Crystal  Symmetry  System  Functional  Result  experiment
Pt3Al  P4/mbm  Rh on the Pt site (site 3 of 3), 1 in 24  hybrid DFT (HSE06)  density of states within about 0.4 eV of the Fermi energy 0.421 states/eV per atom  -
Pb5Sn2Se7  C2/m  (001) surface, 9.5 Å film  HISS  ionisation energy 4.98 eV  -
ThSi2-type YSi2  I4_1/amd  Zr on the Y site, 1 in 10  DFT (r2SCAN)  unit-cell edge length a 3.915 Å; c-axis length 14.82 Å; avg. dopant–NN distance (12 neighbors) 3.021 Å; relative change in mean atomic volume -1.298 %  -
Co  Fm-3m  -  PET-OMat-S (machine-learned potential)  cell volume per atom 10.9 Å^3/atom  volume 11.13 Å³/atom (diffraction)